SevenNet-l3i5 (machine-learned potential) gives TaAl2 (space group Fm-3m, #225) a volume per atom of 20.6 Å³/atom.
SevenNet-0 (machine-learned potential) predicts that Ta5P6 (space group P63/mcm, #193) has a volume per atom of 16.8 Å³/atom.
PW91 predicts that AgGaSSe (space group I212121, #24) has a volume per atom of 23.8 Å³/atom.
PET-MAD-S 1.6 (machine-learned potential) predicts that Ta2NbN3 (space group P-62m, #189) (ε_biax = -0.5% in the (0001) plane) has a volume per atom of 10.7 Å³/atom.
DFT (LDA) gives α-SnO (space group P4/nmm, #129) (ε_biax = +1.6% in the (100) plane) a volume per atom of 16.9 Å³/atom. As measured, unstrained SnO (P4/nmm) has a volume of 17.46 Å³/atom (diffraction).
DFT-PBEsol gives Ca3Pb (space group Pm-3m) (-1.6% uniaxial strain along [001]) a volume per atom of 30.9 Å³/atom.
PET-OMat-S (machine-learned potential) predicts that MnPtAgGe (space group F-43m, #216) has a volume per atom of 16.1 Å³/atom.
DFT-PBEsol predicts that Sn2GeSi3N8 (space group Pm) (-1% biaxial strain in the (001) plane) has a volume per atom of 12.3 Å³/atom.
PET-MAD-S 1.6 (machine-learned potential) gives Ti4C3N (space group Pm-3m, #221) (ε_biax = -0.8% in the (001) plane) a volume per atom of 9.9 Å³/atom.
DFT-PBEsol gives ordered Hf0.75Zr0.25O2 (space group Amm2, #38) (ε_biax = +1.6% in the (100) plane) a volume per atom of 11.2 Å³/atom.
PET-OMAD-S (machine-learned potential) gives GeSc2Se2Te2 (space group I-4m2, #119) (+1.5% uniaxial strain parallel to [100]) a volume per atom of 25.9 Å³/atom.
PET-OMat-S+D3(BJ) (machine-learned potential) predicts that WMoS3Se (space group P3m1) (+3% uniaxial strain along [1-100]) has a volume per atom of 18.4 Å³/atom.
PET-MAD-S 1.6 (machine-learned potential) predicts that rutile GeO2 (space group P42/mnm, #136) has a volume per atom of 9.3 Å³/atom. In experiments on GeO2 (P42/mnm), the volume is 9.21 Å³/atom (diffraction).
PBE+D3(BJ) gives MoReS4 (space group P-6m2) (at 0.5 GPa) a volume per atom of 16.8 Å³/atom.
MACE-MPA-0 (machine-learned potential) predicts that MnN (space group Fm-3m, #225) (remark: not the ground state) has a volume per atom of 9.1 Å³/atom.
DFT-PBE predicts that TiSiO4 (space group F-43m, #216) has a volume per atom of 20.9 Å³/atom.
DFT (LDA) gives Sn3ZnO4 (space group R3m, #160) (at p = 2 GPa) a volume per atom of 15.5 Å³/atom.
r2SCAN+rVV10 gives ordered Hf0.5Ti0.5N (space group P4/mmm, #123) a volume per atom of 10.6 Å³/atom.
DFT-PBEsol predicts that K2SbNbO6 (space group P4/mmm, #123) (ε_biax = -1.6% in the (001) plane) has a volume per atom of 12.3 Å³/atom.
DFT-PBE gives Hf3NbO8 (space group P-4m2, #115) (ε_biax = -0.8% in the (110) plane) a volume per atom of 11.0 Å³/atom.
GFN1-xTB (tight binding) gives fcc Ir (space group Fm-3m) (at 3 GPa) a volume per atom of 15.0 Å³/atom. In the lab, Ir (Fm-3m) at ambient pressure shows a volume of 14.15 Å³/atom (diffraction).
DFT-PBE predicts that TlSe (space group I4/mcm) has a volume per atom of 28.6 Å³/atom.
optB88-vdW predicts that L12 TiPd3 has a volume per atom of 15.1 Å³/atom. In the lab, it shows a volume of 13.94 Å³/atom (diffraction).
DFT-r2SCAN gives La3AgGeS7 (space group P63, #173) (ε_biax = -2% in the (0001) plane) a volume per atom of 22.9 Å³/atom.
DFT-PBE predicts that Zr3Ta3Sn4 (space group Amm2) has a volume per atom of 21.2 Å³/atom.
DFT-PBE gives Mo3Sb2 (space group R-3m, #166) (at p = 3 GPa) a volume per atom of 19.3 Å³/atom.
DFT-PBEsol gives W6PtAg (space group Pm-3, #200) a volume per atom of 15.6 Å³/atom.
PBE+D3(BJ) gives ordered GaTe0.5Se0.25S0.25 (space group P3m1, #156) (ordered, space group P3m1, 0% unlike pairs) a volume per atom of 26.3 Å³/atom.
MACE-MPA-0 (machine-learned potential) predicts that ordered Sn0.5Si0.5O2 (space group P2, #3) has a volume per atom of 15.9 Å³/atom.
MACE-MPA-0 (machine-learned potential) gives Co3Fe (space group P4/mmm, #123) (remark: not the ground state) a volume per atom of 11.3 Å³/atom.
PET-OMat-S+D3(BJ) (machine-learned potential) gives Ga3NO3 (space group R-3m) a volume per atom of 10.5 Å³/atom.
PET-OMat-S (machine-learned potential) predicts that MnFePdNi5 (space group Amm2, #38) (ε_biax = -3% in the (001) plane) has a volume per atom of 11.5 Å³/atom.